Calculated properties

We ran r2SCAN+rVV10 on the (101) face of monoclinic SmGaTe2 (space group P2_1/m) (remark: about 0.4 eV less on a face of like energy; 4f levels left out) and found that its semilocal EA is 3.84 eV and its semi-local DFT ionization potential (IP) is 4.75 eV.
We ran r2SCAN+rVV10 on the (11-20) surface of BiCdO3 (space group R3) and found that its semilocal EA is 4.97 eV and its semi-local DFT ionization potential (IP) is 6.13 eV.
When the (110) face of tetragonal LiZn2GaSe4 (space group I-42m) is calculated with r2SCAN+rVV10 (remark: from the mean of two faces 0.5 eV apart), the semilocal EA is 3.86 eV and the semi-local DFT ionization potential (IP) is 6.11 eV.
When the (0001) face of trigonal Ga2SeS (space group P3m1) is calculated with r2SCAN+rVV10 (remark: from the mean of two unlike faces), the semilocal EA is 4.08 eV and the semi-local DFT ionization potential (IP) is 5.26 eV.
When the (001) face of orthorhombic Ba2PdO3 (space group Immm) is calculated with r2SCAN+rVV10, the semilocal EA is 2.11 eV and the semi-local DFT ionization potential (IP) is 2.39 eV.
We ran r2SCAN+rVV10 on the (100) face of α-GaO(OH) and found that its semilocal EA is 3.53 eV and its semi-local DFT ionization potential (IP) is 7.90 eV.
When the (110) surface of AgAlTe2 (space group I-42d) is calculated with r2SCAN+rVV10, the semilocal EA is 3.68 eV and the semi-local DFT ionization potential (IP) is 5.38 eV.
When the (010) face of orthorhombic Sn4TeSe3 (space group Pmn2_1) is calculated with r2SCAN+rVV10, the semilocal EA is 3.82 eV and the semi-local DFT ionization potential (IP) is 4.17 eV.
We ran r2SCAN+rVV10 on the (110) face of tetragonal CuZn2InSe4 (space group I-42m) and found that its semilocal EA is 4.58 eV and its semi-local DFT ionization potential (IP) is 5.30 eV.
We ran r2SCAN+rVV10 on the (100) surface of α-KNO3 (space group Pnma) (remark: about 0.5 eV less on a face of like energy) and found that its semilocal EA is 3.18 eV and its semi-local DFT ionization potential (IP) is 6.63 eV.
When the (110) face of tetragonal Be2TeSe (space group I-42d) is calculated with r2SCAN+rVV10, the semilocal EA is 3.24 eV and the semi-local DFT ionization potential (IP) is 5.69 eV.
When the (001) face of orthorhombic BaTi4O9 (space group Pmmn) is calculated with r2SCAN+rVV10, the semilocal EA is 4.35 eV and the semi-local DFT ionization potential (IP) is 7.59 eV.
We ran r2SCAN+rVV10 on the (0001) face of rhombohedral LiScS2 (space group R-3m) (remark: about 1.3 eV more on a face of like energy) and found that its semilocal EA is 2.56 eV and its semi-local DFT ionization potential (IP) is 4.39 eV.
When the (01-12) face of rhombohedral LiAsF6 (space group R-3) is calculated with r2SCAN+rVV10, the semilocal EA is 4.22 eV and the semi-local DFT ionization potential (IP) is 10.96 eV.
When the (100) face of orthorhombic K2AgP (space group Cmcm) is calculated with r2SCAN+rVV10, the semilocal EA is 0.60 eV and the semi-local DFT ionization potential (IP) is 2.04 eV.
When the (001) surface of CuIn2AsTe2 (space group I-4m2) is calculated with r2SCAN+rVV10, the semilocal EA is 4.62 eV and the semi-local DFT ionization potential (IP) is 4.74 eV.
We ran r2SCAN+rVV10 on the (010) face of cobaltite (CoAsS) and found that its semilocal EA is 4.69 eV and its semi-local DFT ionization potential (IP) is 5.80 eV.
When the (010) face of orthorhombic Na2LiAlP2 (space group Cmce) is calculated with r2SCAN+rVV10, the semilocal EA is 0.62 eV and the semi-local DFT ionization potential (IP) is 2.92 eV.
We ran r2SCAN+rVV10 on the (001) face of tetragonal KMgP (space group P4/nmm) and found that its semilocal EA is -0.46 eV and its semi-local DFT ionization potential (IP) is 2.03 eV.
We ran r2SCAN+rVV10 on the (010) face of monoclinic MgZn2Te3 (space group Cc) and found that its semilocal EA is 3.46 eV and its semi-local DFT ionization potential (IP) is 5.64 eV.
When the (11-20) face of rhombohedral RbAsF6 (space group R-3) is calculated with r2SCAN+rVV10, the semilocal EA is 3.38 eV and the semi-local DFT ionization potential (IP) is 10.07 eV.
We ran r2SCAN+rVV10 on the (01-12) face of rhombohedral Ra3Y4O9 (space group R-3) (remark: the crystal distorts in a learned potential) and found that its semilocal EA is 0.54 eV and its semi-local DFT ionization potential (IP) is 4.30 eV.
We ran r2SCAN on the (100) face of orthorhombic Ca3Mn2O7 (space group Cmc2_1) and found that its semilocal EA is 2.74 eV and its semi-local DFT ionization potential (IP) is 4.18 eV.
We ran r2SCAN+rVV10 on the (010) face of orthorhombic Nb2SbO6F (space group Imma) (remark: a learned potential puts a cut that couldn't be used 0.26 J/m² lower; the crystal distorts in a learned potential) and found that its semilocal EA is 5.32 eV and its semi-local DFT ionization potential (IP) is 7.64 eV.
When the (11-26) surface of Li2ZrTeO6 (space group R3) is calculated with r2SCAN+rVV10, the semilocal EA is 3.03 eV and the semi-local DFT ionization potential (IP) is 6.80 eV.
When the (001) surface of AgHg2InTe4 (space group I-42m) is calculated with r2SCAN+rVV10, the semilocal EA is 4.73 eV and the semi-local DFT ionization potential (IP) is 4.88 eV.
We ran r2SCAN+rVV10 on the (01-12) surface of PdHfF6 (space group R-3) and found that its semilocal EA is 5.86 eV and its semi-local DFT ionization potential (IP) is 8.44 eV.
When the (10-10) face of wurtzite CdSe (space group P6_3mc) is calculated with r2SCAN, the semilocal EA is 4.91 eV and the semi-local DFT ionization potential (IP) is 6.01 eV. When CdSe (P63mc) is measured, the ionisation energy is 6.6 eV (photoemission threshold). When CdSe (wurtzite, P63mc) is measured, the electron affinity is 4.95 eV (300 K).
When the (101) face of spinel LiCrGeO4 (space group Imma) is calculated with r2SCAN+U+rVV10 (remark: about 0.4 eV more on a face of like energy), the semilocal EA is 2.45 eV and the semi-local DFT ionization potential (IP) is 5.61 eV.
When the (10-1) face of monoclinic Sr2ZnWO6 (space group P2_1/c) is calculated with r2SCAN+rVV10 (remark: about 1.4 eV less on a face of like energy), the semilocal EA is 3.11 eV and the semi-local DFT ionization potential (IP) is 6.50 eV.
We ran r2SCAN+rVV10 on the (20-1) face of monoclinic Bi2(SO4)3 (space group C2/c) and found that its semilocal EA is 3.48 eV and its semi-local DFT ionization potential (IP) is 8.49 eV.
When the (010) face of monoclinic AgCdAlTe3 (space group Cm) is calculated with r2SCAN+rVV10, the semilocal EA is 4.10 eV and the semi-local DFT ionization potential (IP) is 5.02 eV.